{"formula": "FNiPSn", "sg": "#123", "case": "at 12 gigapascals", "xc": "PET-OMat-S (machine-learned potential)", "average volume per atom [A^3/atom]": 15.1}
{"formula": "N2TiZr", "sg": "#166", "case": "-3.6% [11-20] uniaxial strain", "xc": "TPSS", "electronic DOS in a window of about ±0.2 eV centered on the Fermi energy [states/eV per atom]": 0.385}
{"formula": "Fe2O6PbZr", "sg": "#146", "xc": "PBE", "remark": "doubtful", "hole effective mass m_h* harmonically averaged over directions [m_e]": 1.818}
{"formula": "delta-MoN", "sg": "P63mc", "case": "-1% uniaxial strain along [0001]", "xc": "PBE", "remark": "doubtful", "E_strained − E_unstrained [meV atom⁻¹]": 2.046}
{"formula": "Na2Te", "sg": "Fm-3m", "case": "+2.4% uniaxial strain along [111], other dimensions held", "xc": "SCAN", "remark": "doubtful: the cell may not be fully relaxed", "E_strained − E_unstrained [meV atom⁻¹]": 4.088, "uniaxial stress (tension positive) [GPa]": 0.936}
{"formula": "niobium pentoxide", "sg": "#25", "case": "(001) biaxial strain, ε = +3%", "xc": "PBE", "lattice parameter along the a axis [angstrom]": 3.954, "b [angstrom]": 7.638, "unit cell dimension c [angstrom]": 6.120, "ρ_calc [g/cc]": 4.776, "average distance from each atom to its closest neighbor [angstrom]": 1.957, "minimum first-shell coordination distance d_min of O [angstrom]": 1.906, "experimental value": "unstrained Nb2O5 (phase not stated): density = 4.47 g/cm³ (given as specific gravity)"}
{"formula": "MoSSe", "sg": "#186", "xc": "PBE+D3(BJ)", "VRH shear modulus G [GPa]": 44.30, "VRH Young's modulus [GPa]": 106.6, "elastic stiffness constant C11 [GPa]": 208.3, "elastic stiffness constant C12 [GPa]": 47.31, "elastic stiffness constant C13 [GPa]": 12.55}
{"formula": "Co3Fe2Ni3", "sg": "#47", "case": "(001) biaxial strain, ε = +1.5%", "xc": "PBEsol", "first-shell Fe bond distance (max.) [angstrom]": 2.507, "lattice strain perpendicular to the (001) planes [%]": -1.959}
{"formula": "rhodium(III) sulfide", "sg": "#167", "case": "at 1.5 gigapascals", "xc": "MACE-MPA-0 (machine-learned potential)", "remark": "without LO-TO splitting", "highest optical phonon frequency at Γ [cm-1]": 313}
{"formula": "NbO8TaY2", "sg": "#5", "case": "-2.4% [100] uniaxial strain", "xc": "MACE-MPA-0 (machine-learned potential)", "average volume per atom [A^3/atom]": 12.6}
{"formula": "AlInO3", "sg": "R3c", "case": "-3% uniaxial strain along [11-20]", "xc": "LAK", "theoretical E_gap [eV]": 3.66}
{"formula": "C4MgOs2Ta", "sg": "#99", "xc": "r2SCAN", "electronic DOS in a window of about ±0.2 eV centered on the Fermi energy [states/eV per atom]": 0.283}
{"formula": "C6Si5Zr", "sg": "#157", "xc": "PBE", "elastic stiffness constant C13 [GPa]": 93.53, "elastic stiffness constant C33 [GPa]": 380.5, "elastic stiffness constant C44 [GPa]": 119.7, "Poisson's ratio (Hill)": 0.239, "v_L (polycrystal) [km s⁻¹]": 9.899, "speed of sound (shear waves, polycrystal) [km s⁻¹]": 5.799}
{"formula": "Mg2SnSiN4", "sg": "I-4", "case": "at 2 GPa", "xc": "PET-OMat-S+D3(BJ) (machine-learned potential)", "average volume per atom [A^3/atom]": 12.0}
{"formula": "La2O7TiZr", "sg": "#36", "case": "+1% [100] uniaxial strain", "xc": "PBEsol", "first-shell Ti bond distance (max.) [angstrom]": 2.075, "average transverse strain [%]": -0.246}
{"formula": "OsMnCoSi", "sg": "F-43m", "xc": "MACE-MPA-0 (machine-learned potential)", "v_L (polycrystal) [km s⁻¹]": 5.572, "speed of sound (shear waves, polycrystal) [km s⁻¹]": 2.956, "Debye temperature (elastic) [K]": 426.8}
{"formula": "Bi3ScSeTe2", "sg": "#160", "xc": "PBE+D3(BJ)", "electronic DOS in a window of about ±0.2 eV centered on the Fermi energy [states/eV per atom]": 0.527}
{"formula": "Al2GaInN4", "sg": "#156", "case": "(0001) biaxial strain, ε = +1%", "xc": "PBE+D3", "theoretical minimum direct band gap [eV]": 1.191}
{"formula": "CO8Si2Sn", "sg": "#5", "case": "(010) in-plane biaxial strain of +3%, no out-of-plane cell relaxation", "xc": "PBE", "theoretical E_gap [eV]": 2.90}
{"formula": "NbO6Sr2Ti", "sg": "#123", "xc": "PBEsol", "bulk modulus K [GPa]": 185}
{"formula": "NbO4W", "sg": "#65", "xc": "PBEsol", "remark": "without LO-TO splitting", "highest optical phonon frequency at Γ [cm-1]": 696}
{"formula": "aluminum nitride", "case": "two-dimensional crystal", "xc": "SCAN", "EA [eV]": 2.15}
{"formula": "Ga4NiZn", "sg": "#12", "case": "(001) in-plane biaxial strain of -2.25%, no out-of-plane cell relaxation", "xc": "MACE-MPA-0 (machine-learned potential)", "E_strained − E_unstrained [meV atom⁻¹]": 9.094, "avg. in-plane stress (+ = tension) [GPa]": -4.070}
{"formula": "ferroelectric LiTaO3", "sg": "R3c", "case": "-1.2% biaxial strain in the (0001) plane", "xc": "GLLB-SC", "remark": "doubtful", "CBM effective mass [m_e]": 1.29}
{"formula": "O4TiV", "sg": "#119", "xc": "PBEsol+U", "electronic DOS in a window of about ±0.2 eV centered on the Fermi energy [states/eV per atom]": 0.521, "spin polarization near the Fermi level [%]": 100, "maximum atom-resolved spin moment [Bohr magnetons]": 1.109}
{"formula": "Au4GeSb4Si", "sg": "#38", "xc": "PBE", "remark": "doubtful", "electronic DOS in a window of about ±0.2 eV centered on the Fermi energy [states/eV per atom]": 0.367}
{"formula": "gallium oxide", "sg": "#152", "xc": "vdW-DF-C09", "average volume per atom [A^3/atom]": 13.0, "experimental value": "Ga2O3 (C2/m): volume = 10.44 Å³/atom (273 K, diffraction)"}
{"formula": "CaSrSn2O6", "sg": "P4/mmm", "xc": "mBJ", "CBM effective mass [m_e]": 0.27}
{"formula": "CoGe2Mn2Pd", "sg": "#187", "xc": "PBEsol", "theoretical E_gap [eV]": 0.00}
{"formula": "GeSSe", "case": "two-dimensional crystal, using the SnSSe cell parameters", "xc": "PBEsol", "remark": "doubtful", "EA [eV]": 5.86}
{"formula": "As2Mg4S", "sg": "#187", "case": "P-6m2 site ordering, fraction of unlike pairs = 50%", "xc": "PBEsol", "ρ_calc [g/cc]": 2.477, "average distance from each atom to its closest neighbor [angstrom]": 2.495, "lattice parameter along the a axis [angstrom]": 4.397, "unit cell dimension c [angstrom]": 22.35}
{"formula": "anatase titanium dioxide", "xc": "PBE+U", "average volume per atom [A^3/atom]": 11.8, "experimental value": "volume = 11.35 Å³/atom (298 K, diffraction)"}